Compound  Space group  Case  Functional  Average volume per atom [Å³/atom]  experiment
Ba<sub>2</sub>IrO<sub>4</sub>  I4/mmm, No. 139  -1% isotropic strain within the (110) plane  DFT (PBEsol)  14.8  -
ZnTe  R-3m, No. 166  -  r2SCAN+rVV10  28.0  ZnTe (F-43m): volume = 28.08 Å³/atom (diffraction)
Li<sub>2</sub>BaGeSe<sub>2</sub>S<sub>2</sub>  Fmm2, No. 42  -  DFT (r2SCAN)  24.2  -
YTeH  P-6m2, No. 187  -3.6% [0001] uniaxial strain  DFT (PBEsol)  18.4  -
SrYAu<sub>2</sub>Zn<sub>2</sub>  C2/m, No. 12  -  PET-MAD-S 1.6 (machine-learned potential)  22.7  -
TiPtSi  Pnma, No. 62  -  DFT-LDA  14.3  -
BaCuAlSi2  I-4m2  -  HISS  19.7  -
Mn<sub>2</sub>RuAl<sub>3</sub>  P4/mmm, No. 123  -  hybrid DFT (HSE06)  14.5  -